Calculated properties

Crystal  Space group  Case  Theory  Result  lab value
ordered Si0.5Ge0.5S2  #4  -  HSE06+D3  lattice constant a 5.947 Å; lattice constant b 8.026 Å; lattice constant c 6.394 Å; density 2.559 g/cm³; mean distance to the nearest neighbour 2.140 Å; β of the conventional cell 103.2 °  -
SnAsSe3  -  sheet, two layers, turned 180°, Se over a deeper Se  r²SCAN+D3(BJ)  lattice constant a 3.848 Å; mean distance to the nearest neighbour 2.702 Å; height between the outermost atoms 16.12 Å; spacing of the two layers' centres 9.513 Å  -
NbTaCo3Ir  #160  -  DFT (r2SCAN)  lattice constant a 4.728 Å; lattice constant c 12.77 Å; density 12.96 g/cm³; mean distance to the nearest neighbour 2.532 Å; mean distance from Ir to its 6 nearest neighbours 2.528 Å  -
Ti2AlO  #194  -  DFT (r2SCAN)  lattice constant a 2.893 Å; lattice constant c 14.13 Å; density 4.499 g/cm³; mean distance to the nearest neighbour 2.290 Å; mean distance from Al to its 12 nearest neighbours 2.831 Å  -
VPd2  Immm  -  DFT-PBEsol  lattice constant a 2.703 Å; lattice constant b 3.758 Å; lattice constant c 8.201 Å; density 10.52 g/cm³; mean distance to the nearest neighbour 2.664 Å; mean distance from Pd to its 12 nearest neighbours 2.701 Å  a = 2.75, b = 3.751, c = 8.25 Å (diffraction, on the paper's own axes)
tetragonal LaVO4  #141  -  DFT (r2SCAN)  lattice constant a 7.462 Å; lattice constant c 6.549 Å; density 4.623 g/cm³; mean distance to the nearest neighbour 1.841 Å; mean distance from La to its 8 nearest neighbours 2.511 Å  a = 7.458, c = 6.542 Å (X-ray diffraction)
Ta2NbMo3  C2/m  -  DFT (r2SCAN)  lattice constant a 10.22 Å; lattice constant b 3.211 Å; lattice constant c 6.485 Å; density 12.28 g/cm³; mean distance to the nearest neighbour 2.752 Å; β of the conventional cell 109.4 °  -
AuRhS2  #13  -  DFT-PBEsol  lattice constant a 6.756 Å; lattice constant b 3.527 Å; lattice constant c 6.111 Å; density 8.396 g/cm³; mean distance to the nearest neighbour 2.314 Å; β of the conventional cell 98.61 °  -